At the SevenNet-l3i5 (machine-learned potential) level, Ca2GaSn (#38) shows a formation enthalpy of -0.6 eV atom⁻¹.
According to HSE, Cu2PtNiAl2 (P4mm) has a formation enthalpy of -0.3 eV atom⁻¹.
According to DFT-LDA, LaMoN2 (P4/mmm) has a formation enthalpy of -1.4 eV atom⁻¹.
According to HSE, RbZnAuS2 (#67) has a formation enthalpy of -0.9 eV atom⁻¹.
At the r²SCAN level, Rb2CdGeSe4 (#121) shows a formation enthalpy of -1.0 eV atom⁻¹.
At the SevenNet-l3i5 (machine-learned potential) level, BeHg4S3Te2 (#160) shows a formation enthalpy of -0.1 eV atom⁻¹.
According to PET-OMat-S (machine-learned potential), Ta3W5 (#229) has a formation enthalpy of -0.1 eV atom⁻¹.
According to rVV10, BaSeI (#71) has a formation enthalpy of -1.8 eV atom⁻¹.
According to r²SCAN, Ti2N (dititanium nitride) (#164) has a formation enthalpy of -1.4 eV atom⁻¹. Experiment gives Ti2N (P42/mnm) a formation enthalpy of -1.373 eV/atom (handbook value quoted as experimental).
At the BEEF-vdW level, In2HfN2 (#166) shows a formation enthalpy of -0.6 eV atom⁻¹.
At the r2SCAN+SOC level, ZnTlAlSeTe3 (#1) shows a formation enthalpy of -0.5 eV atom⁻¹.
According to OFR2, Mg2Pd3Sn2 (#160) has a formation enthalpy of -0.6 eV atom⁻¹.
At the r2SCAN+rVV10 level, HgZn4S2Se3 (R3m) shows a formation enthalpy of -0.7 eV atom⁻¹.
At the r²SCAN level, Hf2TiAlC4 (#47) shows a formation enthalpy of -0.6 eV atom⁻¹.
According to GGA-PBEsol, YIn4GaN6 (#12) has a formation enthalpy of -0.2 eV atom⁻¹.
According to PBEsol+SOC, Mg3NbIr4 (#123) (remark: doubtful: it includes the strain energy of another functional's geometry) has a formation enthalpy of -0.4 eV atom⁻¹.
According to r²SCAN, BaRhCoSb2 (#119) has a formation enthalpy of -0.6 eV atom⁻¹.
According to rVV10, Pb2TeCl2 (#166) has a formation enthalpy of -0.9 eV atom⁻¹.
At the r²SCAN level, MoZr2Se3Te3 (#8) (remark: not the ground state; doubtful: it includes the strain energy of another functional's geometry) shows a formation enthalpy of -0.9 eV atom⁻¹.
According to PET-OMat-S+D3(BJ) (machine-learned potential), Sb4Se4BrCl3 (#156) has a formation enthalpy of -0.6 eV atom⁻¹.
According to PET-OMAD-S (machine-learned potential), Na2LiPb (F-43m) has a formation enthalpy of -0.2 eV atom⁻¹.
At the SCAN level, SrMg2InZn (I4mm) shows a formation enthalpy of -0.3 eV atom⁻¹.
At the HSE level, Ga2Al5As5Sb2 (#160) (remark: doubtful: it includes the strain energy of another functional's geometry) shows a formation enthalpy of -0.5 eV atom⁻¹.
At the SG4 level, Zr3TiAg4In4 (#215) shows a formation enthalpy of 0.0 eV atom⁻¹.
According to DFT-LDA, Pt2In2Sn (#164) (remark: doubtful: it includes the strain energy of another functional's geometry) has a formation enthalpy of -0.4 eV atom⁻¹.
At the PET-MAD-S 1.6 (machine-learned potential) level, VTi3C4 (#139) shows a formation enthalpy of -0.9 eV atom⁻¹.
At the r²SCAN level, BaVO2 (#166) (remark: not the ground state) shows a formation enthalpy of -2.3 eV atom⁻¹.
According to TM, Ti3Mg5 (#47) has a formation enthalpy of 0.2 eV atom⁻¹.
According to optB88-vdW, Mg3Hg2ZnTe6 (#156) (remark: doubtful: it includes the strain energy of another functional's geometry) has a formation enthalpy of -0.6 eV atom⁻¹.
According to HSE, WPt3 (#123) has a formation enthalpy of -0.3 eV atom⁻¹.
At the r²SCAN level, Fr2CuAgO4 (Amm2) shows a formation enthalpy of -0.9 eV atom⁻¹.
At the RPA@r2SCAN level, CaSnS2 (#123) shows a formation enthalpy of -1.5 eV atom⁻¹.